Crystal & Space group & System & Method & Remark & Result & measured \\
\hline
rock-salt TiN & Fm-3m & - & GFN1-xTB (tight binding) & - & volume per atom 9.2 Å³ per atom & volume 9.49 Å³/atom (diffraction) \\
Pb$_4$SnSeTe$_4$(100) slab & Imm2 & film 6.9 angstroms in thickness & PBE & - & mean nearest-neighbour (NN) spacing 3.124 angstrom; slab thickness d between the centres of the outermost atoms 4.613 angstrom; shortest interatomic distance 2.879 angstrom & - \\
LiCl (lithium chloride) & Immm & neutral Li vacancy defect, Li-rich chemical potentials, 32 atoms per supercell, biaxial ε$_∥$ = -2% in (110) & PBEsol+D3(BJ) & doubtful: it includes the strain energy of another functional's geometry & E$_f$ 5.00 eV & - \\
Cd$_5$HgS$_6$ (cadmium mercury sulfide) & P3m1 & As-on-S substitution (site 1 of 6), 1 out of 18 & PBEsol & - & calculated widest band gap in the vicinity of the Fermi level 0.454 eV; calculated highest occupied to lowest unoccupied eigenvalue gap 0.000 eV & - \\
TaNbO$_5$ (tantalum niobium oxide) & Cm & (010) surface, film 3.9 angstroms in thickness & r2SCAN & - & EA 3.95 eV & - \\
Ga6N5P & Cm & neutral Ga vacancy (site 2 of 6), 24-atom cell, from the pure elements & MACE-MPA-0+D3(BJ) (machine-learned potential) & - & E$_f$ 4.75 eV & - \\
BiSb3Te6 & P1 & neutral Te vacancy (site 4 of 6), 30-atom cell, from the pure elements & PET-MAD-S 1.6+D3(BJ) (machine-learned potential) & - & E$_f$ 1.65 eV & - \\
SrCaHfRuO$_6$ & I-4 & - & rSCAN & doubtful: it includes the strain energy of another functional's geometry & mixing enthalpy with respect to I4/m Sr$_2$HfRuO$_6$ and I4/m Ca$_2$HfRuO$_6$ 5.669 meV atom⁻¹ & - \\
LaCu$_2$InO$_4$ (lanthanum copper indium oxide) & C2/m & - & LDA & doubtful: it includes the strain energy of another functional's geometry & E$_f$ -1.78 eV atom⁻¹ & - \\
L21 TiCo$_2$Mn(110) slab & - & film 4.1 angstroms in thickness & PBE & doubtful & net magnetization 1.06 μB per atom & - \\
tetragonal AgInS$_2$ & - & Hg-on-Ag substitution, 1 out of 8 & r2SCAN & - & lattice parameter along the a axis 5.918 angstrom; c 11.41 angstrom; mean dopant-site bond length (CN = 4) 2.643 angstrom; change in cell volume per atom 1.638 % & - \\
ordered MgS$_{0.5}$Se$_{0.5}$(11-20) slab & R3m & film 4.1 angstroms in thickness & PBEsol+D3(BJ) & - & calculated band gap E$_g$ 2.97 eV & - \\